rock-salt YbSe (Fm-3m) (+3% biaxial strain in the (001) plane, other dimensions held) was studied in PBEsol (remark: 4f levels left out), where its strain energy per atom equals 19.71 meV/atom and its half-trace of the in-plane stress tensor (compression negative) equals 3.998 GPa.
PbVN₂ (R3̄m) was studied in PET-OMat-S (machine-learned potential), where its average volume per atom equals 13.0 Å³ per atom.
Experiment gives TaSe2 (P63/mmc) a plasma energy of 0.746 eV (along c, from the spectral weight below 2,000 cm⁻¹, by infrared reflectivity, on a single crystal) and a plasma energy of 0.746 eV (single crystal, along c, polarised reflectivity). Within PBE+D3(BJ), 1T-TaSe2 (P-3m1) is found to have an average DOS within approximately ±0.2 eV of the Fermi level of 0.485 states/eV per atom, an avg. Fermi velocity vF of 5.687 10⁵ m/s, a direction-averaged ωp of 4.616 eV, an unscreened plasma energy in the basal plane of 5.234 eV, a Drude ħω_p (c-axis component) of 3.023 eV and a direction-averaged ρλ of 14.10 10⁻¹⁶ Ω m².
Within rev-vdW-DF2, MoAsBr (P6̄m2) is found to have a heat of formation of -0.07 eV/atom.
tetragonal ZrAl₃ was studied in PBE, where its average DOS within approximately ±0.2 eV of the Fermi level equals 0.270 states/eV per atom.
Mo₂Si₅C₇ (R3m) (+3% biaxial strain in the (0001) plane, other dimensions held) was studied in PBEsol, where its average DOS within approximately ±0.4 eV of the Fermi level equals 0.268 states/eV per atom, its strain energy per atom equals 29.89 meV/atom and its half-trace of the in-plane stress tensor (compression negative) equals 13.78 GPa.
Within r2SCAN, TaNb₂N₃ (Cm) (-0.8% biaxial strain in the (001) plane) is found to have an average DOS within approximately ±0.2 eV of the Fermi level of 0.055 states/eV per atom, a strain energy per atom of 3.343 meV/atom and a half-trace of the in-plane stress tensor (compression negative) of -5.948 GPa.
When unstrained InSb (zincblende, F-43m) is measured, the highest zone-centre phonon is 179.6 cm⁻¹ (300 K, polarized micro-Raman). wurtzite InSb (P63mc) (+2% biaxial strain in the (11-20) plane) was studied in LDA (remark: without LO-TO splitting), where its highest phonon wavenumber at q = 0 (without LO–TO splitting) equals 177 cm⁻¹.